DFT results

With revPBE, we obtain for a neutral Mg vacancy in Na2MgSn (P63/mmc) (under +1.5% of biaxial strain in the (0001) plane, 32-atom cell) a largest spin moment on one atom of 0.002 μB.
With LDA+U, we obtain for Na2Mn3O7 (P-1) a largest spin moment on one atom of 2.969 μB.
With LDA, we obtain for a 2D sheet of Cl6 Ge1 Mn1 (#146) (2-layer slab) a largest spin moment on one atom of 4.274 μB.
Calculations on a neutral Al vacancy (V_Al) (site 1 of 2) in Al2 Nb1 O8 Ta1 (#8) (simulation box of 36 atoms) with PBEsol yield a largest spin moment on one atom of 0.449 μB.
With WC, we obtain for GeCrTe3 (R-3) a largest spin moment on one atom of 3.148 μB. In the lab, GeCrTe3 (R-3) shows an ordered moment of 3 μB (layered van der Waals crystal, ferromagnetic, single crystal, for Cr, 10 K, magnetization).
Calculations on a neutral Sb vacancy (V_Sb) in AlSb (aluminium antimonide) (#216) (simulation box of 32 atoms) with HSE06+D3(BJ) yield a largest spin moment on one atom of 0.046 μB.
Calculations on Ba2 Na1 O6 Os1 (#225) with HSE06 yield a largest spin moment on one atom of 0.439 μB.
With rev-vdW-DF2, we obtain for a neutral W-on-Te antisite (W_Te) (site 2 of 4) in Mo1 Se4 Te4 W3 (#156) (simulation box of 36 atoms) a largest spin moment on one atom of 0.034 μB.
With PBE, we obtain for tavorite-type FeSO4F (#15) (remark: not the ground state) a largest spin moment on one atom of 4.240 μB. Experiment gives it an ordered moment of 4.32 μB (for Fe, at 2 K, by neutron diffraction).
With LDA, we obtain for a (11-20)-oriented surface of O3-potassium chromium disulfide (film 5.4 angstroms in thickness) a largest spin moment on one atom of 3.033 μB.
Calculations on MnCr2O4 (I41md) with LDA yield a largest spin moment on one atom of 4.253 μB.
Calculations on a 2D sheet of Ag1 P2 Se6 V1 (#5) (1L) with PBE+D3(BJ) yield a largest spin moment on one atom of 1.873 μB.
With r2SCAN, we obtain for Cs2 Mn1 Te2 (#15) a largest spin moment on one atom of 4.351 μB.
Calculations on a (110)-oriented surface of inverse Heusler Mn2CoAl (#216) (film 4.0 angstroms in thickness) with PBE yield a largest spin moment on one atom of 3.944 μB.
With PBE, we obtain for a (100)-oriented surface of Mn1 O4 V1 (#31) (film 8.6 angstroms in thickness) (remark: doubtful) a largest spin moment on one atom of 3.031 μB.
With PBEsol, we obtain for a neutral P-on-Cl antisite (P_Cl) in a sheet of Cl1 P1 W1 (simulation box of 36 atoms) a largest spin moment on one atom of 0.092 μB.
Calculations on a Fe-on-Si substitution (Fe_Si) (site 1 of 2) in Lu1 Nb1 O8 Si2 (#119) (on 1 of 6 sublattice sites) with PBEsol yield a largest spin moment on one atom of 1.553 μB.
With AM05, we obtain for Hf2 O8 Ti1 V1 (#2) a largest spin moment on one atom of 0.921 μB.
With HSE06, we obtain for Ag substituting for Cd in CdHgSTe (R3m) (1 in 7) a largest spin moment on one atom of 0.227 μB.
With PBE, we obtain for Mn5 O8 (#12) a largest spin moment on one atom of 3.575 μB. Measurements on Mn5 O8 (C2/m) find an ordered moment of 3.8 μB (for Mn, 9 K, neutron powder diffraction).
With r2SCAN, we obtain for MnTe (manganese monotelluride) (#36) a largest spin moment on one atom of 4.251 μB. When MnTe (NiAs type, P63/mmc) is measured, the ordered moment is 5 μB (for Mn).
With PBEsol, we obtain for a (010)-oriented surface of orthorhombic cobalt ditelluride (#58) (film 12.6 angstroms in thickness) (remark: doubtful) a largest spin moment on one atom of 0.000 μB.
Calculations on Ag2 Cr3 S2 Se4 Te1 (#143) with HSE06 yield a largest spin moment on one atom of 1.675 μB.
Calculations on Cr2 O2 Se2 Zn1 (#8) with r2SCAN+rVV10 yield a largest spin moment on one atom of 2.581 μB.